Simulation summary

formula	symmetry	case	functional	remark	result	expt.
manganese aluminium boride MAB phase	-	spiral order, spins rotating in 120° steps	DFT (PBEsol)	-	magnetization M 0.00 μ_B/atom	-
perovskite-type Mn$_{4}$C	Pm$\bar{3}$m	-	DFT (r2SCAN)	doubtful	lowest zone-center optical phonon frequency (negative if imaginary) 107.5 cm^-1	-
potassium metaniobate (KNbO$_{3}$)	Amm2	+1.5% shear, axes [001] and [100]	DFT (PBEsol)	doubtful: the cells may differ in a second way, such as a distortion that only some of them made, so their differences needn't come from the stated change	electron effective mass 0.51 mₑ	-
TaMoRuRh$_{5}$	Pmm2	-	BLYP	-	electronic DOS in a window of about ±0.2 eV centered on the Fermi energy 0.587 states/eV per atom	-
Cd$_{2}$SnS$_{3}$	Immm	-	PET-OMAD-S (machine-learned potential)	-	volume 20.9 Å^3/atom	-
FeCo5Pd	R3m	-	EAM (force field)	-	incompressibility 168 GPa	-
LiCa$_{2}$AgCl$_{6}$	R3	under biaxial strain of +2% in the (0001) plane	optPBE-vdW	-	directional harmonic mean hole mass ⟨1/m$_{h}$*⟩⁻¹ 3.278 mₑ; E$_{strain}$ 2.215 meV per atom; mean in-plane stress σ$_{∥}$ (positive = tensile) 0.792 GPa	-
C$_{7}$H$_{3}$ClN$_{2}$O$_{2}$	P$\bar{1}$	+2.25% (001) biaxial strain, out-of-plane dimension fixed	DD-RSH-CAM	-	calculated E$_{g}$^dir 5.937 eV	-
thortveitite-type indium pyrosilicate	-	under biaxial strain of -3% in the (010) plane	MACE-MPA-0 (machine-learned potential)	-	volume 12.1 Å^3/atom	unstrained In2Si2O7 (C2/m): volume = 11.89 Å³/atom (300 K, diffraction)
praseodymium oxysulphide (Pr$_{2}$O$_{2}$S)	P$\bar{3}$m1	-	DFT (PBEsol)	-	volume 17.5 Å^3/atom	-
C14H24Pb2	C2/m	-	rVV10	-	volume 10.9 Å^3/atom	-
Hf$_{2}$VW$_{3}$	P4/mmm	-	DFT (PBEsol)	-	electronic DOS in a window of about ±0.2 eV centered on the Fermi energy 1.292 states/eV per atom; G$_{H}$ 50.06 GPa; Young's modulus E in the Hill approximation 138.7 GPa; elastic stiffness c11 274.3 GPa; elastic stiffness c12 173.1 GPa; elastic stiffness c13 161.7 GPa	-
C$_{5}$H$_{4}$N$_{2}$O$_{2}$	P2$_{1}$/m	under 2 GPa pressure	r²SCAN+D3(BJ)	without LO-TO splitting	highest phonon wavenumber at q = 0 (without LO–TO splitting) 3296 cm^-1	-
K$_{2}$CaH$_{4}$	I4/mmm	-	PET-MAD-S 1.6+D3(BJ) (machine-learned potential)	-	G$_{H}$ 16.92 GPa; Young's modulus E in the Hill approximation 39.74 GPa; elastic stiffness c11 50.79 GPa; elastic stiffness c12 3.75 GPa; elastic stiffness c13 7.62 GPa; elastic stiffness c33 43.73 GPa	-
Hf$_{3}$Bi$_{2}$Sb	Cmcm	-	r²SCAN+SOC	doubtful: it includes the strain energy of another functional's geometry	formation energy per atom -0.37 eV/atom	-
Ta2Co6B	Fm-3m	no spin	MS-B86bl	-	calculated band gap 0.00 eV	-